Computed values

TiTa2Nb5C4 (space group P3m1); r2SCAN; computed band gap E_g: 0.00 eV
Ge3Mn4Si (space group R3, no. 146), +3% equibiaxial strain in (11-20); PBE; computed band gap E_g: 0.00 eV
Ge2SSe (space group R-3m); PBE0@PBE (remark: doubtful: the step to a band edge, which was taken from another method's bands, may not hold here); computed band gap E_g: 0.00 eV; vs experimental value: Ge2SSe (alloy, Pnma): band gap 1.28 eV (optical absorption)
vacancy-ordered double perovskite Cs2SnCl6 (space group Fm-3m), +1.5% biaxial strain in the (001) plane; HSE06@PBE; computed band gap E_g: 4.02 eV; vs experimental value: unstrained Cs2SnCl6 (Fm-3m): optical gap 4.66 eV (diffuse reflectance)
In3P2Sb (space group I-4m2, no. 119); PBE0; computed band gap E_g: 0.90 eV
2H-AgInO2 (space group P63/mmc, no. 194), ε_biax = -3% in the (0001) plane, all other strains zero; LDA; computed band gap E_g: 0.23 eV; vs experimental value: unstrained AgInO2 (3-layer polytype, R-3m): band gap 2.1 eV (powder, diffuse reflectance)
α-cristobalite GeO2 (space group P41212, no. 92); PBEsol; computed band gap E_g: 3.38 eV; vs experimental value: GeO2 (amorphous): optical gap 5.63 eV
CaMoO6Sr2 (space group Fm-3m, no. 225); GW (G0W0@PBE); computed band gap E_g: 3.44 eV; vs experimental value: CaMoO6Sr2 (P21/c): optical gap 2.7 eV (at room temperature, from the onset of optical absorption)
Nb3O8Ta (space group Pmmm, no. 47), +0.5% equibiaxial strain in (001); r2SCAN; computed band gap E_g: 0.00 eV
TiRuO4 (space group Cmmm); RPBE; computed band gap E_g: 0.00 eV
SrAl6ZrO12 (space group C2), -2% biaxial strain in the (100) plane; r2SCAN; computed band gap E_g: 3.93 eV
antifluorite Na2Se (space group Fm-3m); HSE06@PBE; computed band gap E_g: 2.96 eV
CdHg2Zn3O6 (space group Cm), +3% biaxial strain in the (100) plane; TPSS; computed band gap E_g: 0.00 eV
zinc-blende InP (space group F-43m), -1% biaxial strain in the (001) plane; GW (G0W0@LDA); computed band gap E_g: 1.02 eV; vs experimental value: unstrained InP (cubic (-43m), F-43m): band gap 1.35 eV
LaCuO3 (space group R-3c); r2SCAN+D4; computed band gap E_g: 0.00 eV
CdO3Zn2 (space group Imm2, no. 44), +2% equibiaxial strain in (001); PBEsol (remark: doubtful: the gap is so narrow that the bands may be crossed or inverted); computed band gap E_g: 0.03 eV